Calculated properties

Compound & Symmetry & Case & Functional & Result & observed \\
\hline
AgLiF2 & R-3m, no. 166 & uniaxial [1-100] strain of -3%, laterally clamped & RPBE & strain energy 2.453 meV atom⁻¹; uniaxial stress σ (positive in tension) -2.023 GPa & - \\
ScCuSiO4 & I212121, no. 24 & at 3 gigapascals & rev-vdW-DF2 & reciprocal of the direction-averaged inverse hole effective mass 3.175 mₑ & - \\
MnCu4F7 & F-43m, no. 216 & - & r²SCAN & total magnetic moment per atom 0.33 μB/atom & - \\
NdO2 (neodymium dioxide) & Fm-3m, no. 225 & at 4 gigapascals & PBEsol & unit-cell edge length a 5.303 Å; D_calc 7.849 g/cc; mean NN distance 2.296 Å; average distance from the Nd site to its 8 nearest neighbors 2.296 Å & - \\
GaIn3PAs3 & Pmm2, no. 25 & -0.75% strain applied along the [100] axis & LAK & computed band gap E_g 0.53 eV & - \\
Li2Pd3SSe8 & R-3m & - & MACE-MPA-0 (machine-learned potential) & polycrystalline shear modulus in the Voigt-Reuss-Hill approximation 9.48 GPa; isotropic Young's modulus in the Voigt–Reuss–Hill (VRH) scheme 26.41 GPa; C11 67.37 GPa; C12 36.77 GPa; C13 28.03 GPa; C33 53.52 GPa & - \\
cubic perovskite potassium bismuthate & - & - & LDA & bulk modulus B_0 94 GPa & - \\
TiHfSr2O6 & Fm-3m, no. 225 & (111) in-plane biaxial strain of +1.6% & PBE & reciprocal of the direction-averaged inverse hole effective mass 1.286 mₑ; strain energy 6.173 meV atom⁻¹; ⟨σ_∥⟩ (tension positive) 4.853 GPa & - \\
Zn3MgO4 & R-3m, no. 166 & - & SevenNet-l3i5 (machine-learned potential) & E_f -1.65 eV/atom & - \\
PbTa2S6 & C2/m, no. 12 & - & rev-vdW-DF2 & average DOS within approximately ±0.2 eV of the Fermi level 0.256 states/eV per atom & - \\
GeSiO4 & C2, no. 5 & (001) in-plane biaxial strain of +0.8% & PBEsol & longest Ge bond length in the first coordination shell 1.744 Å; lattice strain perpendicular to the (001) planes -0.099 % & - \\
Sc2CrAsP & Pnma & - & PBE & largest atomic spin magnetic moment 2.430 Bohr magnetons & - \\
L10 FeNi & - & - & EAM (force field) & volume per atom 11.3 Å³ per atom & volume = 11.49 Å³/atom (diffraction) \\
1T-chromium diselenide & - & (0001) in-plane biaxial strain of +3% & r²SCAN & average DOS within approximately ±0.2 eV of the Fermi level 0.512 states/eV per atom; mean carrier speed at the Fermi energy 4.701 10⁵ m/s; spin polarization near E_F 46.57 %; largest atomic spin magnetic moment 2.906 Bohr magnetons & - \\
VTiTa2C4 & C2/m, no. 12 & +1% strain applied along the [010] axis & PBEsol & computed band gap E_g 0.00 eV & - \\
MnAgK2F6 & Fm-3m, no. 225 & - & PBEsol & unit-cell edge length a 8.495 Å; D_calc 3.846 g/cc; mean NN distance 2.187 Å & - \\
Sn2Zn4SiGeO12 & R3, no. 146 & at 10 gigapascals & r²SCAN & computed min. direct gap 2.910 eV & - \\
FeLiSrO3 & P2/m, no. 10 & - & PBEsol & average DOS within approximately ±0.4 eV of the Fermi level 0.218 states/eV per atom; spin polarization near E_F -96.99 %; largest atomic spin magnetic moment 2.557 Bohr magnetons & - \\
Sr2RuPbO6 & I4/m & - & LDA (VWN) & total magnetic moment per atom 0.22 μB/atom & - \\
ZrHfSi2O8 & C222, no. 21 & - & SevenNet-l3i5 (machine-learned potential) & volume per atom 11.7 Å³ per atom & - \\
SnTi2PbO6 & P4/mmm, no. 123 & - & PBE+rVV10L & reciprocal of the direction-averaged inverse hole effective mass 0.345 mₑ & - \\
GaInTe3 & R3c, no. 161 & - & PBE & computed band gap E_g 0.00 eV & - \\
BaCaRuO4 & I4mm & -1% biaxial strain in the (001) plane & PBEsol & volume per atom 13.4 Å³ per atom & - \\
PbSi3CGe3 & R3m & - & GFN1-xTB (tight binding) & volume per atom 21.2 Å³ per atom & - \\
WIrO5 & Amm2, no. 38 & - & PBE+rVV10L & computed band gap E_g 0.00 eV & - \\
In2O (indium(I) oxide) & Pn-3m, no. 224 & - & LDA (VWN) & average DOS within approximately ±0.2 eV of the Fermi level 0.516 states/eV per atom & - \\
In3GaTeSe3 & P3m1 & +2% uniaxial strain along [11-20], other dimensions held & PBE0 & computed min. direct gap 1.481 eV & - \\
SnSe2 & - & sheet & HSE06 & valence band maximum below the vacuum level 6.50 eV & - \\
GaInSeTe & R3m, no. 160 & (0001) in-plane biaxial strain of +1% & PBE+D4 & volume per atom 29.8 Å³ per atom & - \\
SrHCl & P63/mmc & - & RPBE & CBM effective mass 0.68 mₑ & - \\
TiN (titanium mononitride) & - & - & PBE & average DOS within approximately ±0.2 eV of the Fermi level 0.423 states/eV per atom; mean carrier speed at the Fermi energy 7.079 10⁵ m/s; polycrystalline shear modulus in the Voigt-Reuss-Hill approximation 182.5 GPa; isotropic Young's modulus in the Voigt–Reuss–Hill (VRH) scheme 447.7 GPa; C11 568.9 GPa; C12 125.1 GPa & shear modulus = 173 GPa (Brillouin scattering), Young's modulus = 450 GPa (298 K), C11 = 625 GPa (cubic), C12 = 171 GPa (cubic) \\
HfAg & P4/nmm & - & LDA & lowest optical phonon frequency at Γ (imaginary shown as negative) 127.9 cm⁻¹ & - \\